Computed values

At the AM05 level, calcium dioxide in I4/mmm, no. 139 (at a pressure of 8 GPa) shows a volume of 11.1 Å3/atom.

According to PBEsol, Ge2W in I4/mmm, no. 139 has an enthalpy of formation of -0.03 eV atom⁻¹.

According to r2SCAN, Ti4Ru in R-3m has a length of lattice vector a of 4.463 angstrom, a c of 13.87 angstrom, a crystal density of 6.090 g cm⁻³ and a mean nearest-neighbor separation of 2.603 angstrom.

According to GFN1-xTB (tight binding), WNbSSe3 in C2/m has a DOS within ~0.4 eV of EF of 0.837 states/eV per atom.

According to r2SCAN, TlZr5 in Amm2, no. 38 has a crystal density of 7.875 g cm⁻³, a mean nearest-neighbor separation of 3.135 angstrom, a length of lattice vector a of 5.242 angstrom, a lattice constant b of 3.231 angstrom, a c of 16.45 angstrom and a shortest Tl nearest-neighbor distance of 3.113 angstrom.

At the r2SCAN level, tantalum monophosphide in P6_3/mmc, no. 194 shows a volume of 19.1 Å3/atom.

At the PET-OMat-S (machine-learned potential) level, Zr4Mo3 in I4/mmm shows a lowest ω_opt(Γ) (< 0 if imaginary) of 17.35 cm^-1.

At the optPBE-vdW level, CoPt3V4 in P4/mmm, no. 123 (keeping the V4Ru3Co lattice) shows a DOS within ~0.2 eV of EF of 1.676 states/eV per atom, a spin polarization near EF of 6.76 % and a largest on-site spin moment of 0.412 μB.

At the HSE06 level, KTlInF7 in Immm (Imm2 order with 100% unlike pairs) shows a theoretical bandgap of 4.60 eV.

At the r2SCAN+D3(BJ)-ATM level, C6H8N2O2 in P2_1/c, no. 14 (at a pressure of 0.5 GPa) shows a volume of 8.2 Å3/atom. When C6H8N2O2 (P21/c) at ambient pressure is measured, the volume is 9.31 Å³/atom (293 K, diffraction).

According to WC, MnPd in P4/mmm, no. 123 (at a pressure of 3 GPa) (remark: not the ground state; doubtful: the average over energy may be far from the value at the Fermi level itself, and can even change the other way) has a DOS within ~0.2 eV of EF of 0.442 states/eV per atom.

According to PBEsol+DMFT, Al5Cu4Mn in P4/mmm, no. 123 ((100) biaxial strain, ε = -1.5%) has a largest screened d-shell local moment in the paramagnetic phase of 1.050 μB, a largest instantaneous d-shell moment m_inst of 2.076 μB and a mass enhancement factor of 1.972.